Computed values

Task: estimate the r2SCAN+D3(BJ)-ATM result for the (010) face of Ba<sub>2</sub>O<sub>2</sub>RuSe<sub>2</sub> (C2/m) (4.0 Å film) (remark: doubtful: it includes the strain energy of another functional's geometry).
Answer: surface energy γ 0.71 J m-2

Q: What does GGA-PBEsol give for oxygen incorporated on the nitrogen sublattice (O<sub>N</sub>) in GeInN<sub>2</sub>Ti<sub>4</sub> (P-6m2) (1 in 8)?
A: The density of states N(E) averaged over approximately E<sub>F</sub> ± 0.4 eV is 0.562 states/eV per atom.

Q: What does GGA-PBEsol give for the (100) face of MgPb<sub>4</sub>Se<sub>5</sub> (C2/m) (12.2 Å film)?
A: The CBM depth below vacuum is 3.46 eV.

Task: estimate the GGA-PBEsol result for a (101) film of La<sub>3</sub>N<sub>6</sub>Ti<sub>2</sub> (about 8 Å thick (on the ordered crystal's own axes)).
Answer: E<sub>vac</sub> − E<sub>F</sub> 4.05 eV

Task: estimate the r2SCAN meta-GGA result for trilead tetraoxide (Pb<sub>3</sub>O<sub>4</sub>) (Pbam).
Answer: formation energy from the elements -1.17 eV atom⁻¹
Experimentally, Pb3O4 (tetragonal, P42/mbc) has a formation enthalpy of -734.7 kJ/mol (298 K).

Task: estimate the optB86b-vdW result for arsenic incorporated on the oxygen sublattice (As<sub>O</sub>) in pyrite-type iridium(IV) oxide (1 in 16).
Answer: density of states N(E) averaged over approximately E<sub>F</sub> ± 0.4 eV 0.602 states/eV per atom

Task: estimate the HSE06 hybrid DFT result for the (010) face of scandium orthovanadate (ScVO<sub>4</sub>) (P2/c) (15.6 Å film).
Answer: calculated bandgap 3.81 eV
When bulk ScVO4 (I41/amd) is measured, the optical gap is 3.49 eV (77 K, lowest band of the luminescence excitation spectrum).

Q: What does GGA-PBEsol give for the (110) face of AuSn (Pm-3m) (14.8 Å film)?
A: The surface energy γ is 0.50 J m-2.

Q: What does BEEF-vdW give for AgAu<sub>3</sub>La<sub>6</sub> (Amm2)?
A: The formation energy from the elements is -0.52 eV atom⁻¹.

Task: estimate the DFT-LDA result for the (010) face of CdSe<sub>4</sub>TeZn<sub>4</sub> (Imm2) (6.2 Å film).
Answer: ionization potential 5.15 eV

Q: What does HISS give for molybdenum incorporated on the manganese sublattice (Mo<sub>Mn</sub>) in MnSe<sub>4</sub>Ta<sub>2</sub> (P-1) (1 in 4)?
A: The total spin moment m<sub>s</sub> of the cell is 5.262 μB and the largest atomic spin magnetic moment is 4.442 μB.

Q: What does HSE06 hybrid DFT give for La<sub>4</sub>SSe<sub>5</sub> (Immm)?
A: The calculated widest gap in the density of states around E<sub>F</sub> is 1.377 eV and the calculated energy gap between occupied and unoccupied states is 1.377 eV.

Q: What does HSE06 hybrid DFT give for CdMg<sub>2</sub>Se<sub>4</sub>Zn (Cm)?
A: The length of lattice vector a is 15.49 Å, the b is 4.201 Å and the c lattice constant is 7.277 Å.

Q: What does HISS give for a sheet of F<sub>8</sub>HfSn<sub>2</sub>?
A: The ionization potential is 7.59 eV.

Q: What does r2SCAN+rVV10 give for the (010) face of dicalcium manganate (Ca<sub>2</sub>MnO<sub>4</sub>) (Pbam) (9.2 Å film)?
A: The net spin moment is 0.43 μ_B/atom.

Q: What does PET-MAD-S 1.6 (machine-learned potential) give for Ta2Nb (P-3m1)?
A: The formation energy from the elements is -0.01 eV atom⁻¹.

Task: estimate the MACE-MPA-0 (machine-learned potential) result for InIrO<sub>4</sub> (I4<sub>1</sub>md).
Answer: formation energy from the elements -1.17 eV atom⁻¹

Task: estimate the vdW-DF3-opt2 result for a neutral germanium-on-scandium antisite defect (Ge<sub>Sc</sub>) in Ge<sub>3</sub>HfPd<sub>3</sub>Sc<sub>2</sub> (Amm2) (36-atom cell, from the pure elements) (remark: doubtful: it includes the strain energy of another functional's geometry).
Answer: defect formation enthalpy ΔH<sub>f</sub> 3.22 eV

Q: What does PET-OMat-S (machine-learned potential) give for the (001) face of Al<sub>2</sub>AuCu<sub>3</sub> (I4<sub>1</sub>/amd) (17.2 Å film)?
A: The surface energy γ is 1.52 J m-2.

Task: estimate the r2SCAN+rVV10 result for ruthenium incorporated on the iron sublattice (Ru<sub>Fe</sub>) (site 2 of 2) in FeLiO<sub>3</sub> (P1) (1 in 6) (remark: not the ground state).
Answer: total spin moment m<sub>s</sub> of the cell 16 μB and largest atomic spin magnetic moment 2.268 μB

Q: What does SevenNet-l3i5 (machine-learned potential) give for a neutral zinc-on-beryllium antisite defect (Zn<sub>Be</sub>) in BeCdS<sub>4</sub>Zn<sub>2</sub> (R3m) (32-atom cell, from the pure elements)?
A: The defect formation enthalpy ΔH<sub>f</sub> is 0.09 eV.

Task: estimate the GGA-PBEsol result for oxygen incorporated on the nitrogen sublattice (O<sub>N</sub>) in HfMoN (P4/nmm) (1 in 8).
Answer: substitution energy E<sub>sub</sub> -1.51 eV

Q: What does HISS give for sulfur incorporated on the tellurium sublattice (S<sub>Te</sub>) in Cd<sub>2</sub>HgSe<sub>2</sub>Te (P3m1) (1 in 4)?
A: The calculated widest gap in the density of states around E<sub>F</sub> is 0.879 eV and the calculated energy gap between occupied and unoccupied states is 0.879 eV.

Q: What does r2SCAN meta-GGA give for the (10-10) face of Cu<sub>2</sub>In<sub>3</sub>Y<sub>3</sub> (P-62m) (19.4 Å film)?
A: The mean nearest-neighbour distance is 2.866 Å, the slab thickness between the outermost nuclei is 17.88 Å and the closest atom–atom distance is 2.704 Å.

Task: estimate the PBEsol+DMFT result for MgTi4O8 (I-4m2).
Answer: maximum long-time d-shell magnetic moment in the paramagnetic phase 0.194 μB and largest equal-time local magnetic moment of any d shell 1.258 μB

Task: estimate the SOGGA result for the (010) face of Mn<sub>2</sub>NiPt<sub>6</sub> (Fmmm) (11.3 Å film) (remark: not the ground state; doubtful: it includes the strain energy of another functional's geometry).
Answer: surface energy γ 2.09 J m-2

Task: estimate the MGGAC result for NiPt<sub>2</sub>W (I4/mmm).
Answer: density of states N(E) averaged over approximately E<sub>F</sub> ± 0.2 eV 0.658 states/eV per atom and ⟨v<sub>F</sub>⟩ 3.607 10⁵ m/s

Q: What does AM05 give for manganese incorporated on the magnesium sublattice (Mn<sub>Mg</sub>) in Ag<sub>4</sub>Al<sub>3</sub>Ca<sub>2</sub>Mg (P-4m2) (1 in 4)?
A: The density of states N(E) averaged over approximately E<sub>F</sub> ± 0.4 eV is 0.520 states/eV per atom, the degree of spin polarisation around E<sub>F</sub> is -4.23 %, the total spin moment m<sub>s</sub> of the cell is 3.929 μB and the largest atomic spin magnetic moment is 4.056 μB.

Task: estimate the GGA-PBEsol result for La<sub>4</sub>Sc (I4/mmm) (remark: without LO-TO splitting).
Answer: highest-frequency Γ mode without LO–TO splitting 140 cm⁻¹

Q: What does r2SCAN meta-GGA give for antimony incorporated on the tantalum sublattice (Sb<sub>Ta</sub>) in NTaW (P4/nmm) (1 in 8)?
A: The length of lattice vector a is 3.123 Å, the c lattice constant is 7.856 Å, the ⟨d<sub>NN</sub>⟩ (dopant site, 5-fold coordination) is 2.526 Å and the relative change in volume per atom is 2.777 %.

Q: What does r2SCAN meta-GGA give for a neutral C vacancy in Hf4Cr2CN5 (P-3m1) (48-atom cell)?
A: The average outward relaxation of the first-neighbor shell around the defect is 0.048 Å and the maximum host-atom displacement Δr<sub>max</sub> is 0.051 Å.

Q: What does r2SCAN meta-GGA give for a neutral Sc-on-Pd antisite in Sc5PdGa4 (P4/mmm) (40-atom cell, from the pure elements)?
A: The defect formation enthalpy ΔH<sub>f</sub> is 2.63 eV.